FeNi2 [P4/mmm] by r²SCAN -> net spin moment 1.47 μB/atom [experiment: FeNi2 (alloy, Fm-3m): saturation moment per atom 1.444 μB (2 K, SQUID)]
La2ZnO4 [Pnma] by an independent-particle absorption spectrum (r²SCAN, shifted to HSE06's gap) -> theoretical optical absorption edge minus bandgap 0.23 eV, birefringence at 589 nm 0.025, n(589 nm) 1.95